According to HSE06, Sn₂Ni₂Cu₃Ag(112̄0) [R3̄m] (4.3 Å thick film) has a calculated band-gap energy of 0.0 eV.
At the rev-vdW-DF2 level, the Ga_Al defect in Al₂Hf₅N₃ [R3̄m] (1 in every 8 substituted) shows a density of states within about 0.4 eV of the Fermi energy of 0.320 states/eV per atom.
Measurements on BiTaO4 (phase not stated) find a band gap of 2.6 eV. According to GW (G0W0@r2SCAN), bismuth tantalate [Pnc2] has a calculated largest spacing between adjacent energy levels near the Fermi level of 4.614 eV and a calculated gap between the highest occupied and lowest unoccupied levels of 4.614 eV.
At the HSE06 level, Ag₃PSe₄ [Pmn2₁] shows a calculated largest spacing between adjacent energy levels near the Fermi level of 1.446 eV and a calculated gap between the highest occupied and lowest unoccupied levels of 1.446 eV.
At the LDA level, V5InBC [Imm2] (remark: doubtful: it includes the strain energy of another functional's geometry) shows an E_form of -0.2 eV atom⁻¹.
According to PBEsol, the (100) surface of FeCo2Pt [I-4m2] (3.6 Å film) has a surface energy γ of 2.6 J m-2.
At the MACE-MPA-0 (machine-learned potential) level, In₂Rb₂As₂O(010) [C2/m] (4.3 Å thick film) shows a surface energy γ of 0.4 J m-2.
In the lab, Li3TaO4 (alloy, Fm-3m) shows a band gap of 4.65 eV. At the HSE06 level, lithium orthotantalate [I4̄3m] shows a calculated largest spacing between adjacent energy levels near the Fermi level of 5.691 eV and a calculated gap between the highest occupied and lowest unoccupied levels of 5.691 eV.
According to r2SCAN, Pb substituting for In (10-fold site) in Au6AgIn2Sb [Cm] (1 in 6) has a cell length a of 14.09 Å, a b-axis lattice constant of 4.618 Å, a unit-cell parameter c of 7.925 Å, an average distance from the dopant site to its 10 nearest neighbors of 3.124 Å and a change in cell volume per atom of 1.027 %.
At the HSE06 level, the Ba_Hf defect in Hf₂Ge [I4/mcm] (1 in every 16 substituted) (remark: doubtful: it includes the strain energy of another functional's geometry) shows a substitution energy E_sub of 4.5 eV.
According to HSE06, BeGeN₂(110) [I4̄2d] (8.9 Å thick film) has a ⟨d_NN⟩ of 1.728 Å, a slab thickness d between the centres of the outermost atoms of 7.391 Å and a minimum interatomic distance of 1.612 Å.
At the PBEsol level, the Bi_S⁰ defect in a sheet of Bi₂S₂Se (supercell of 35 atoms) shows a calculated largest spacing between adjacent energy levels near the Fermi level of 0.652 eV and a calculated gap between the highest occupied and lowest unoccupied levels of 0.000 eV.
According to HSE06, UBaSi₂O₈ [Cmcm] has a calculated largest spacing between adjacent energy levels near the Fermi level of 4.654 eV and a calculated gap between the highest occupied and lowest unoccupied levels of 4.654 eV.
According to r2SCAN+D3(BJ)-ATM, Cd₂Zn₂Y₂Mg [C2/m] has a density of states within about 0.4 eV of the Fermi energy of 0.542 states/eV per atom and a ΔH_mix relative to MgY₂Zn₄ (C2/m) and MgY₂Cd₄ (C2/m) of -0.731 meV per atom.
At the r2SCAN level, europium(II) hydride(010) [Pnma] (7.3 Å thick film) shows an ionization energy of 1.8 eV.
According to r2SCAN, Ni₂RuCoSi₂ [Pmn2₁] has an average volume per atom of 11 Å3/atom.